Computed values

r²SCAN run on Y2Ag2Se3S in Cm, at 2 GPa finished: computed min. direct gap = 2.072 eV
r2SCAN+rVV10 run on Cu₂O (dicopper oxide) in Fm3̄m, #225 finished: cell volume per atom = 10.9 Å³/atom; vs experimental value: Cu2O (Pn-3m): volume 12.96 Å³/atom (diffraction)
r²SCAN run on SrAuCuSi₂ in I4̄m2, #119, +0.8% [001] uniaxial strain (remark: without LO-TO splitting) finished: highest phonon wavenumber at q = 0 (without LO–TO splitting) = 354 1/cm
PET-MAD-S 1.6 (machine-learned potential) run on TaMo₅ in P1̄, #2 finished: frequency of the highest optical mode at Γ in the computed cell = 220.6 1/cm
r2SCAN+rVV10 run on Mo₂AlRh in I4/mmm, #139 finished: D(E) averaged from about 0.2 eV below to about 0.2 eV above E_F = 0.586 states/eV per atom, mean Fermi velocity ⟨v_F⟩ = 5.551 10⁵ m/s
LDA run on TaIrRhZn in I4̄m2, #119, ε = +1.5% along [001], all other strain components zero finished: D(E) averaged from about 0.2 eV below to about 0.2 eV above E_F = 0.317 states/eV per atom, mean Fermi velocity ⟨v_F⟩ = 6.968 10⁵ m/s, ΔE vs. the undeformed cell = 3.670 meV atom⁻¹, σ (uniaxial, tension positive) = 5.439 GPa
HSE run on Sr₄As₂ClBr in P2/m, #10, (100) in-plane biaxial strain of +2% finished: computed band gap = 2.07 eV
LDA run on BaHgF4 in P4/mmm (remark: doubtful) finished: m_h* (harmonic average over directions) = 2.030 m0
r2SCAN+rVV10 run on CaSiSeO6 in P312 finished: ΔE_f = -2.16 eV/atom
r²SCAN run on Ba₂Sr₂AsSbCl₂ in P2/m, #10 (remark: without LO-TO splitting) finished: highest phonon wavenumber at q = 0 (without LO–TO splitting) = 152 1/cm
vdW-DF2 run on Al2NP in P3m1, +1% biaxial strain in the (0001) plane finished: cell volume per atom = 16.1 Å³/atom
B1WC run on Ga₃AlPSb₃ in Cm, #8, (010)-plane biaxial strain: +2%, cell clamped out of plane finished: computed band gap = 0.59 eV